Simulation summary

Crystal; Space group; Case; Theory; Remark; Result; experimental value
orthorhombic zirconium titanate (ZrTiO₄); Pmmn, No. 59; -; GGA-PBE; -; me* 0.93 m_e; -
hexagonal cadmium monosulfide (CdS); P6₃mc, No. 186; lattice parameters set to CdSe values; DFT-LDA; -; "single-crystal elastic constant C33 72.11 GPa; single-crystal elastic constant C44 18.07 GPa; isotropic Poisson ratio (VRH) 0.260; longitudinal acoustic velocity (polycrystalline average) 3.817 km/s; aggregate shear-wave velocity VS 2.173 km/s; Debye temperature derived from elastic moduli 238.1 K"; "unstrained CdS (B4 (α-ZnS type), P63mc): C33 = 91.83 GPa (300 K); unstrained CdS (P63mc): C44 = 15 GPa, Poisson's ratio = 0.38, Debye temperature = 219 K; unstrained CdS (hexagonal, point group 6mm, P63mc): longitudinal speed of sound = 4500 m/s (single crystal, extensional mode), transverse speed of sound = 1800 m/s (single crystal, shear mode)"
WSeTe; P63mc; +1.5% biaxial strain in the (0001) plane; PBE+D3(BJ); without LO-TO splitting; highest Γ-point phonon frequency 276 1/cm; -
monoclinic SnSiGe₂; Pm, No. 6; +1.5% (100) biaxial strain; PW91; -; electronic DOS in a window of about ±0.4 eV centered on the Fermi energy 0.066 states/eV per atom; -
Hf2ZrNbO8; Pmm2; -; GGA-PBE; doubtful; electronic DOS in a window of about ±0.4 eV centered on the Fermi energy 0.256 states/eV per atom; -
Fe2Co3Ni3; P4mm; -; EAM (force field); without LO-TO splitting; highest Γ-point phonon frequency 311 1/cm; -
zinc monoselenide (ZnSe); -; -; r²SCAN; -; "crystallographic density Dx 5.274 g/cc; average nearest-neighbor distance 2.453 Å; unit-cell parameter a 5.665 Å; mean distance d_avg of the 4 nearest atoms from the Zn site 2.453 Å"; density = 5.26 g/cm³ (theoretical density), a = 5.67 Å (298 K)
nickel (Ni); -; -; GGA-PBEsol; -; "electronic DOS in a window of about ±0.2 eV centered on the Fermi energy 1.618 states/eV per atom; average vF 2.964 10⁵ m/s; spin polarization around the Fermi energy -79.58 %; modulus of rigidity (Hill average) 111.7 GPa; polycrystalline Young's modulus (Hill) 288.7 GPa; single-crystal elastic constant C11 325.3 GPa"; shear modulus = 73 GPa (approximate, depends on sample preparation), Young's modulus = 200 GPa (annealed), C11 = 246.5 GPa (cubic, single crystal, 298 K)
HgZnS2; P2; -1.2% uniaxial strain along [001]; GGA-PBEsol; -; "maximum distance from S to its first-shell neighbors 2.611 Å; average Poisson strain 0.474 %"; -
trigonal CdZn₃Se₄; P3m1, No. 156; -; GGA-PBE; -; atomic volume 25 Å³/atom; -
hexagonal tantalum(IV) carbide (TaC); P6₃/mmc, No. 194; starting prototype: NiAs; DFT-LDA; -; incompressibility 328 GPa; TaC (Fm-3m): bulk modulus = 330 GPa (298 K, isothermal)
trigonal Ag₃Bi₂SbS₆; P3̄m1, No. 164; -; GGA-PBE; -; atomic volume 22 Å³/atom; -
orthorhombic NaTlZn₂F₆; Pmm2, No. 25; -; GGA-PBE; -; Debye temperature derived from elastic moduli 311.8 K; -
orthorhombic BaSrZr₂O₆; Cmmm, No. 65; -; GGA-PBE; -; "crystallographic density Dx 5.685 g/cc; average nearest-neighbor distance 2.238 Å; unit-cell parameter a 8.322 Å; lattice parameter b 8.376 Å; length of lattice vector c 4.219 Å; mean distance d_avg of the 6 nearest atoms from the Zr site 2.110 Å"; -
InGaSeTe; R3m; -; r²SCAN; -; calculated smallest valence-to-conduction band gap at the same k-point 0.761 eV; -
gallium monoarsenide (GaAs); -; -; PBE+D3(BJ); -; calculated smallest valence-to-conduction band gap at the same k-point 0.319 eV; band gap = 1.5 eV (0 K)
trigonal HfTi₄S₃Se₇; P3m1, No. 156; +2.4% (0001) biaxial strain; r2SCAN+D3(BJ); -; "strain-induced change in total energy 10.88 meV/atom; mean in-plane stress (negative in compression) 3.328 GPa"; -
CrB-type ThRh; -; -; LAK; -; "electronic DOS in a window of about ±0.2 eV centered on the Fermi energy 0.573 states/eV per atom; average vF 5.973 10⁵ m/s"; -
rhombohedral PbCdSeTe; R3m, No. 160; -1.5% (0001) biaxial strain; PET-MAD-S 1.6 (machine-learned potential); -; "strain-induced change in total energy 3.197 meV/atom; mean in-plane stress (negative in compression) -1.178 GPa"; -
hexagonal ferrous telluride; -; relaxed from Pnma; SevenNet-0 (machine-learned potential); -; atomic volume 18 Å³/atom; volume = 17.67 Å³/atom (diffraction)
cubic TmAu₂In; Fm3̄m, No. 225; lattice parameters set to TmCu₂In values; GGA-PBEsol; -; calculated bandgap 0.0 eV; -
cubic CuLi₂Sb; Fm3̄m, No. 225; -; PBE+D4; -; atomic volume 15 Å³/atom; -
hexagonal Au₂Ga; P6₃/mmc, No. 194; -; MACE-MPA-0 (machine-learned potential); -; lowest zone-center optical phonon frequency (negative if imaginary) 21.00 1/cm; -
rhombohedral Cd₃Ga₂O₆; R3m, No. 160; -3% strain applied along the [112̄0] axis; GGA-PBEsol; -; "strain-induced change in total energy 1.496 meV/atom; σ_uniaxial (tensile > 0) -1.287 GPa"; -